{"formula": "FeB-type NiY", "case": "(0 0 1) face, 11.0 Å film", "xc": "DFT-PBE", "electron work function [eV]": 3.13}
{"formula": "ε-InSe", "sg": "P-6m2", "case": "two-dimensional crystal, 2 layers", "xc": "HSEsol", "ionization energy [eV]": 6.14}
{"formula": "layered LiCoO2", "sg": "R-3m", "case": "neutral Co vacancy, 28-atom cell", "xc": "DFT-PBEsol", "total spin magnetic moment of the cell [μ_B]": 2.998, "largest local spin magnetic moment μ_spin [μ_B]": 0.357}
{"formula": "hexagonal ClMg2P", "sg": "P-6m2", "case": "(11-20) face, 9.0 Å film", "xc": "HSE06@PBE", "calculated lowest direct band-gap energy E_dir [eV]": 2.665}
{"formula": "Si", "case": "antimony at a substitutional site (Sb(Si)), 1 in 54", "xc": "DFT-PBEsol", "lattice parameter a [Å]": 5.451, "average nearest-neighbor distance at the 4-coordinate dopant site [Å]": 2.558, "change in average atomic volume [%]": 0.849}
{"formula": "tetragonal Co2NiSi6", "sg": "I4/mmm", "case": "(1 0 0) face, 7.5 Å film", "xc": "DFT-PBEsol", "electron work function [eV]": 5.08}
{"formula": "hexagonal ordered In0.5Ga0.5S0.5Se0.5", "sg": "P-6m2", "case": "substitutional antimony on the selenium site (Sb(Se)), 1 in 8", "xc": "DFT (LDA)", "remark": "doubtful: the moment doesn't fit the electron count, so bands are partly filled on this k-mesh", "total spin magnetic moment of the cell [μ_B]": 0.556, "largest local spin magnetic moment μ_spin [μ_B]": 0.050}
{"formula": "orthorhombic Mg2O3Zn", "sg": "Immm", "case": "(0 1 0) face, 8.5 Å film", "xc": "PBE0@PBE", "calculated lowest direct band-gap energy E_dir [eV]": 4.811}
{"formula": "trigonal ordered Ta0.5Nb0.5MoC", "sg": "P3m1", "case": "substitutional nitrogen on the carbon site (N(C)) (next to 6 Mo), 25% N", "xc": "DFT-PBE", "density of electronic states g(E) within roughly 0.4 eV on either side of the Fermi level [states/eV per atom]": 0.477}
{"formula": "L12 Fe3Ge", "case": "(1 1 1) face, 6.2 Å film", "xc": "DFT-PBEsol", "largest local spin magnetic moment μ_spin [μ_B]": 2.236}
{"formula": "trigonal PtSSe3Sn", "sg": "P3m1", "xc": "PBE+D3(BJ)", "density of electronic states g(E) within roughly 0.4 eV on either side of the Fermi level [states/eV per atom]": 0.190}
{"formula": "WC-type MoP", "xc": "PW91", "density of electronic states g(E) within roughly 0.2 eV on either side of the Fermi level [states/eV per atom]": 0.406, "average Fermi velocity [10⁵ m/s]": 6.001}
{"formula": "rhombohedral O3Y2", "sg": "R-3c", "case": "substitutional mercury on the yttrium site (Hg(Y)), 1 in 12", "xc": "DFT-PBE", "calculated largest spacing between adjacent energy levels near the Fermi level [eV]": 2.726, "calculated highest occupied to lowest unoccupied eigenvalue gap [eV]": 0.000, "experimental value": "undoped O3Y2 (Ia-3): band gap = 5.6 eV (approximate)"}
{"formula": "trigonal ordered PbS0.5Se0.5", "sg": "P3m1", "case": "(11-20) face, 4.2 Å film", "xc": "DFT (LDA)", "conduction band minimum below the vacuum level [eV]": 3.79}
{"formula": "beta-Ge3N4", "sg": "P63/m", "case": "neutral N vacancy (site 1 of 2), 28-atom cell", "xc": "DFT-PBEsol", "remark": "doubtful: the moment doesn't fit the electron count, so bands are partly filled on this k-mesh", "total spin magnetic moment of the cell [μ_B]": 0.519, "largest local spin magnetic moment μ_spin [μ_B]": 0.063}
{"formula": "PtS2", "sg": "P-3m1", "case": "sheet, 1 layer", "xc": "rev-vdW-DF2", "electron band mass [m0]": 0.38}
{"formula": "galena (PbS)", "sg": "Fm-3m", "case": "P substituting for S, 1 in 16", "xc": "DFT-PBEsol", "energy of substitution [eV]": 1.76}
{"formula": "3R-S2W", "sg": "R3m", "case": "two-dimensional crystal, 5 layers", "xc": "rev-vdW-DF2", "cleavage energy Ecl [J/m^2]": 0.43}
{"formula": "orthorhombic Ge4NbTi", "sg": "F222", "case": "(1 1 0) face, 8.6 Å film", "xc": "DFT-r2SCAN", "electron work function [eV]": 4.08}
{"formula": "trigonal Se2V", "sg": "P-3m1", "case": "two-dimensional crystal, 3 layers", "xc": "DFT (LDA)", "remark": "not the ground state; doubtful", "electron work function [eV]": 5.34, "experimental value": "Se2V (P-3m1): work function = 5 eV (film, 1 layer, 300 K, synchrotron photoemission)"}
{"formula": "tetragonal Ga5Pd", "sg": "I4/mcm", "case": "substitutional indium on the palladium site (In(Pd)), 1 in 4", "xc": "SevenNet-l3i5 (machine-learned potential)", "energy of substitution [eV]": 2.15}
{"formula": "cubic AgI", "sg": "F-43m", "xc": "DFT-PBEsol", "calculated largest spacing between adjacent energy levels near the Fermi level [eV]": 1.203, "calculated highest occupied to lowest unoccupied eigenvalue gap [eV]": 1.203, "experimental value": "band gap = 2.8 eV (zincblende)"}
{"formula": "TiC", "case": "(001) film, about 11 Å thick, with Nb for the outermost Ti", "xc": "DFT-PBEsol", "avg. NN distance rNN [Å]": 2.081, "vertical distance between the top and bottom atoms [Å]": 8.793, "first-neighbor distance from a substitutional site to the film's host atoms [Å]": 2.028}
{"formula": "orthorhombic CuIrNi2", "sg": "Pmmm", "case": "(1 1 0) face, 6.3 Å film", "xc": "DFT-PBE", "remark": "doubtful: it includes the strain energy of another functional's geometry", "surface formation energy [J/m^2]": 1.83}